First-principles data

With DFT (PBEsol), we obtain for a neutral Ru vacancy in Zn₂CuRu [P4/mmm] (32-atom cell, μi = μi(pure element)) an E_f of 0.70 eV.

Calculations on a Pb atom occupying an In lattice site (11-fold site) in In₆Au₄Ba [P6̄m2] (substitution level 1/18) with vdW-DF2 (remark: doubtful: it includes the strain energy of another functional's geometry) yield a substitution energy E_sub of -0.03 eV.

Calculations on AlLaS₃ [R3̄c] with WC (remark: doubtful: the cell is unstable against strain in DFT) yield a bulk modulus B of 88 GPa.

With PET-OMat-S (machine-learned potential), we obtain for a Pb atom occupying an In lattice site (site 4 of 4) in Ga₄In₄As₇Sb [Pm] (substitution level 1/8) a substitution energy E_sub of 0.96 eV.

Calculations on a (110)-oriented Zn₂PdTa surface [P4/mmm] (slab thickness = 4.1 Å) with DFT (r2SCAN) yield a mean NN distance of 2.613 Å, a film thickness measured between the outermost atomic centers of 2.125 Å and a minimum distance between any two atoms of 2.582 Å.

With r2SCAN+rVV10, we obtain for MnBr₂ [P6₃mc] an a-axis lattice constant of 3.844 Å and a unit-cell edge length c of 12.53 Å.

Calculations on a neutral O vacancy in ReOCl₄ [I4] (30-atom cell, μi = μi(pure element)) with rVV10 (remark: doubtful) yield an E_f of 2.91 eV.

Calculations on the (010) surface of RuRh2Pt6 [C2/m] (5.8 Å film) with optPBE-vdW yield a density of electronic states g(E) within roughly 0.2 eV on either side of the Fermi level of 1.797 states/eV per atom.

With DFT (PBEsol), we obtain for BiCsN [C2/m] a volume per atom of 36.3 A^3/atom.

With DFT (PBEsol), we obtain for a neutral La vacancy in In₂LaMg₆ [P4/mmm] (36-site supercell) a density of electronic states g(E) within roughly 0.4 eV on either side of the Fermi level of 0.448 states/eV per atom.

Calculations on a (112̄0)-oriented AuBaO₂ surface [R3̄m] (slab thickness = 10.4 Å) with DFT (PBEsol) yield a density of electronic states g(E) within roughly 0.2 eV on either side of the Fermi level of 1.536 states/eV per atom.

Calculations on a (110)-oriented AlRuMnTi surface [F4̄3m] (slab thickness = 8.4 Å) with rev-vdW-DF2 yield an E_vac − EF of 4.74 eV.

With DFT (r2SCAN), we obtain for a (110)-oriented RhCaP surface [I4₁md] (slab thickness = 10.2 Å) a mean NN distance of 2.485 Å, a film thickness measured between the outermost atomic centers of 8.698 Å and a minimum distance between any two atoms of 2.195 Å.

Calculations on a (112̄0)-oriented Y₂PTe surface [R3̄m] (slab thickness = 6.1 Å) with hybrid DFT (HSE06) (remark: doubtful: it includes the strain energy of another functional's geometry) yield a γ_surf of 1.18 J/m².

With DFT (PBEsol), we obtain for Ag7Cu3 [P4/mmm] a bulk modulus B of 129 GPa.

Experimentally, MnTlCl3 (phase not stated) has an ordered moment of 4.7 μB (for Mn, 77 K). Calculations on cubic perovskite MnTlCl₃ with DFT (LDA) yield a maximum atom-resolved spin moment of 4.400 μ_B.

Calculations on Au substituting for Ag (site 2 of 2) in NaScAg2Cl6 [R3] (1 in 8) with hybrid DFT (HSE06) yield a calculated largest energy gap near the Fermi level of 4.173 eV and a calculated E_LUMO − E_HOMO of 4.173 eV.

With DFT (PBEsol), we obtain for AuZn5 [P-62m] a density of electronic states g(E) within roughly 0.4 eV on either side of the Fermi level of 0.182 states/eV per atom.

With HISS+SOC, we obtain for a (010)-oriented PdSr₂O₄ surface [Pbam] (slab thickness = 4.9 Å) a calculated smallest direct gap of 2.959 eV.

Measurements on SnSSe (alloy, P-3m1) find a band gap of 1.59 eV (nanostructure, diffuse reflectance). Calculations on SnSSe [Pmc2₁] with TASK yield a calculated electronic band gap of 1.38 eV.

With DFT (r2SCAN), we obtain for a (112̄0)-oriented LaRbS₂ surface [R3̄m] (slab thickness = 6.4 Å) a γ_surf of 0.72 J/m².

Calculations on Ga₂Zn₂Y [I4/mmm] with DFT (LDA) (remark: doubtful: it includes the strain energy of another functional's geometry) yield an enthalpy of formation of -0.46 eV per atom.

Calculations on NiCdC₂O₆ [R3̄] with DFT (r2SCAN) yield a maximum atom-resolved spin moment of 1.714 μ_B.

With DFT (r2SCAN), we obtain for a (110)-oriented RhNbSb surface [F4̄3m] (slab thickness = 4.3 Å) a γ_surf of 1.29 J/m².

With SCAN+rVV10, we obtain for a (100)-oriented IrZrSi surface [Pnma] (slab thickness = 9.8 Å) a density of electronic states g(E) within roughly 0.2 eV on either side of the Fermi level of 0.481 states/eV per atom.

Calculations on a Nb atom occupying a Se lattice site in Li₄SeO₅ [C2/c] (substitution level 1/4) with DD-RSH-CAM (remark: doubtful: the run may have ended in a false, metastable or unconverged electronic or spin state) yield a calculated largest energy gap near the Fermi level of 4.986 eV, a calculated E_LUMO − E_HOMO of 0.000 eV and a maximum atom-resolved spin moment of 0.368 μ_B.

With hybrid DFT (HSE06), we obtain for a (100)-oriented AlPt₂CaSi surface [P4/nmm] (slab thickness = 12.4 Å) (remark: doubtful: it includes the strain energy of another functional's geometry) a γ_surf of 1.11 J/m².

With DFT (r2SCAN), we obtain for Pt₂MgSi₂ [C2/m] a minimum distance between any two atoms of 2.408 Å.

With hybrid DFT (HSE06), we obtain for the (110) surface of V2MoCr [Fm-3m] (12.6 Å film) (remark: doubtful: it includes the strain energy of another functional's geometry) a γ_surf of 3.09 J/m².

With OFR2, we obtain for Sc₂YTe₄ [C2/m] (remark: doubtful: it includes the strain energy of another functional's geometry) an enthalpy of formation of -1.40 eV per atom.

With hybrid DFT (HSE06), we obtain for a Ga atom occupying a Si lattice site (site 3 of 8) in Si₈CGe₇ [Pm] (substitution level 1/16) a substitution energy E_sub of 0.70 eV.

With r2SCAN0, we obtain for ZnLa₂BaS₅ [I4/mcm] a calculated largest energy gap near the Fermi level of 3.262 eV and a calculated E_LUMO − E_HOMO of 3.262 eV.